First-principles data

When Cs2PdCl4 (space group P4/mmm) is calculated with PBE, the volume per atom is 39.2 Å^3/atom. Measurements on Cs2PdCl4 (P4/mmm) find a volume of 36.76 Å³/atom (diffraction).
When CsTlVO3 (space group Cmcm) is calculated with PBE+U, the volume per atom is 20.9 Å^3/atom.
When ordered Zr0.5Ti4.5Ge3 (space group #38) (at 6 gigapascals) is calculated with r2SCAN, the volume per atom is 15.8 Å^3/atom.
We ran PBEsol on VFe3N (space group #123) (biaxially strained by -0.5% in the (110) plane) (remark: doubtful) and found that its volume per atom is 10.2 Å^3/atom.